First-principles data

Task: estimate the PBE+D3(BJ) result for calcium monosilicide (CaSi) (P6$_3$/mmc).
Answer: enthalpy of formation -0.07 eV/atom
Measurements on CaSi (Cmcm) find a formation enthalpy of -99.21 kJ/mol, or -0.5141 eV/atom (powder, 298 K, Knudsen effusion mass spectrometry and microbalance).

Q: What does LDA give for rock-salt AgCl (Fm-3m) (+1.5% uniaxial strain along [110], other dimensions held)?
A: The strain energy per atom is 1.172 meV atom⁻¹ and the applied uniaxial stress (σ > 0 for tension) is 1.239 GPa.

Task: estimate the PET-OMat-S (machine-learned potential) result for Co$_3$Cu$_3$Cd$_2$N$_2$ (P$\bar{4}$m2) (under biaxial strain of +0.8% in the (001) plane).
Answer: mean atomic volume 12.0 Å³ per atom

Task: estimate the r2SCAN+SOC result for SnSiGe (Cm) (remark: doubtful: it includes the strain energy of another functional's geometry).
Answer: enthalpy of formation 0.09 eV/atom